{"formula": "SrPbZrVO₆", "sg": "#216", "xc": "HSE06", "maximum local spin moment [μ_B]": 1.026}
{"formula": "Sc3CoPt2", "sg": "P4/mmm", "case": "at 8 GPa", "xc": "LDA", "remark": "doubtful", "maximum local spin moment [μ_B]": 0.000}
{"formula": "Fe7Pb7F34", "sg": "C2/m", "xc": "r2SCAN+rVV10", "remark": "not the ground state", "maximum local spin moment [μ_B]": 4.116}
{"formula": "super-tetragonal BFO", "case": "+2.4% strain applied along the [110] axis", "xc": "PBEsol+U", "maximum local spin moment [μ_B]": 3.990, "measured": "unstrained BiFeO3 (perovskite, R3c): ordered moment = 3.7 μB (for Fe, neutron diffraction)"}
{"formula": "MgV2O4", "sg": "Cmcm", "case": "spins ferromagnetic", "xc": "HSE06", "maximum local spin moment [μ_B]": 1.620, "measured": "MgV2O4 (tetragonally distorted spinel, I-4m2): ordered moment = 0.47 μB (for V, neutron diffraction)"}
{"formula": "Nb₃NiO₈", "sg": "#8", "case": "using the V₃NiO₈ cell parameters", "xc": "PBEsol", "remark": "doubtful: a control may not isolate what it is meant to, or may not be quite as described", "maximum local spin moment [μ_B]": 0.933}
{"formula": "CrSeBr (chromium selenide bromide)", "sg": "#12", "case": "parallel spins", "xc": "rVV10", "maximum local spin moment [μ_B]": 2.844}
{"formula": "NiTa₂Br₁₂", "sg": "#2", "xc": "HSE06", "maximum local spin moment [μ_B]": 1.642}
{"formula": "CdMnSSe", "sg": "#25", "case": "opposite spins on successive (110) layers", "xc": "SCAN+rVV10", "maximum local spin moment [μ_B]": 4.239}
{"formula": "rhombohedral NiLa2MnO6", "sg": "R-3", "xc": "PBEsol+SOC", "maximum local spin moment [μ_B]": 2.853, "max. abs. orbital moment on a single atom [μ_B]": 0.124, "measured": "NiLa2MnO6 (double perovskite): ordered moment = 3 μB (ceramic, for Mn, neutron diffraction)"}
{"formula": "TaMnCo₂", "sg": "#123", "case": "parallel spins", "xc": "LDA", "maximum local spin moment [μ_B]": 1.544}
{"formula": "CrInTe4", "sg": "P2/m", "case": "-4.5% uniaxial strain along [010]", "xc": "M06-SX", "maximum local spin moment [μ_B]": 3.306}